{"compound": "wurtzite ZnS", "system": "-1% uniaxial deformation along [0001]", "observed": "unstrained ZnS (P63mc): volume 19.81 Å³/atom (diffraction)", "method": "Stillinger-Weber (force field)", "mean atomic volume [Å3/atom]": 20}
{"compound": "ordered Ga0.5Al0.5P", "space_group": "No. 115", "system": "biaxially strained by +2.4% in the (110) plane", "method": "GFN1-xTB (tight binding)", "E_strain [meV atom⁻¹]": 7.703, "mean in-plane stress (negative in compression) [GPa]": 2.295}
{"compound": "2H-SiC", "space_group": "No. 186", "system": "biaxially strained by +3% in the (10-10) plane", "method": "GFN1-xTB (tight binding)", "E_strain [meV atom⁻¹]": 27.87, "mean in-plane stress (negative in compression) [GPa]": 12.64}
{"compound": "InAl2AsSb2", "space_group": "No. 119", "method": "PET-OMAD-S+D3(BJ) (machine-learned potential)", "B_0 [GPa]": 57}